| Compound | Symmetry | Case | Functional | Calculated minimum direct energy gap [eV] | expt. |
|---|---|---|---|---|---|
| CdHgZnSe<sub>3</sub> | Imm2, No. 44 | - | RS-DDH | 0.963 | - |
| TiClI<sub>3</sub> | P6<sub>3</sub>mc, No. 186 | at 6 GPa | rVV10 | 1.115 | - |
| ScBrI<sub>2</sub> | C2/m, No. 12 | at 6 GPa | HSE06+D3 | 1.882 | - |
| antiferrodistortive SrTiO<sub>3</sub> | - | [100] axis strained uniaxially by +2% | HSE06 | 3.251 | unstrained SrTiO3 (I4/mcm): band gap 3.2 eV (single crystal, 4.2 K, spectroscopic ellipsometry) |